{"formula": "Al12Ta", "sg": "Im-3, no. 204", "xc": "DFT-r2SCAN", "density of states within about 0.4 eV of the Fermi level [states/eV per atom]": 0.445}
{"formula": "KLiSe", "sg": "P4/nmm", "case": "+1.6% uniaxial strain along [100]", "xc": "DFT-PBE", "volume [Å³/atom]": 25.3, "experimental value": "unstrained KLiSe (P4/nmm): volume = 24.62 Å³/atom (diffraction)"}
{"formula": "CuInO", "sg": "Pma2, no. 28", "xc": "DFT-PBE", "volume [Å³/atom]": 18.1}
{"formula": "AuPdCoFe", "sg": "Pmmm, no. 47", "xc": "DFT-PBEsol", "density of states within about 0.2 eV of the Fermi level [states/eV per atom]": 0.862, "mean Fermi velocity [10⁵ m/s]": 3.118, "spin polarisation near the Fermi level [%]": -67.69, "largest spin moment on one atom [μB]": 2.986}
{"formula": "1T-HfS2", "sg": "P-3m1", "case": "-1.5% biaxial strain in the (0001) plane, other dimensions held", "xc": "MACE-MPA-0+D3(BJ) (machine-learned potential)", "energy relative to the unstrained cell [meV/atom]": 5.891, "mean in-plane stress, positive in tension [GPa]": -3.015}
{"formula": "Al6Ta5Ti", "sg": "P2/m, no. 10", "case": "12 GPa", "xc": "DFT-r2SCAN", "volume [Å³/atom]": 15.4}
{"formula": "hexagonal close-packed aluminium", "case": "under biaxial strain of +0.5% in the (0001) plane", "xc": "DFT-r2SCAN", "density of states within about 0.2 eV of the Fermi level [states/eV per atom]": 0.385, "mean Fermi velocity [10⁵ m/s]": 15.28}
{"formula": "lead zirconate titanate 50/50 (Pb2ZrTiO6)", "sg": "P4/mmm, no. 123", "xc": "DFT-PBE", "calculated band gap [eV]": 1.71}
{"formula": "Zr4WC5", "sg": "R-3m", "case": "-3% uniaxial strain along [0001]", "xc": "DFT-PBEsol", "lattice constant a [Å]": 3.275, "lattice constant c [Å]": 38.65, "density [g/cm³]": 8.447, "mean distance to the nearest neighbour [Å]": 2.275, "shortest distance from W to its first shell of neighbours [Å]": 2.204, "longest distance from W to its first shell of neighbours [Å]": 2.204}
{"formula": "orthorhombic silicon(IV) sulfide", "case": "under biaxial strain of +0.8% in the (001) plane", "xc": "PBE+D3(BJ)", "mean electron effective mass [m_e]": 0.92}
{"formula": "Al2B3N5", "sg": "Cm", "case": "-4.5% biaxial strain in the (001) plane, other dimensions held", "xc": "DFT-HSE06", "calculated band gap [eV]": 3.71}
{"formula": "Al5BN6", "sg": "P3m1", "xc": "DFT-PBEsol", "formation energy [eV/atom]": -1.32}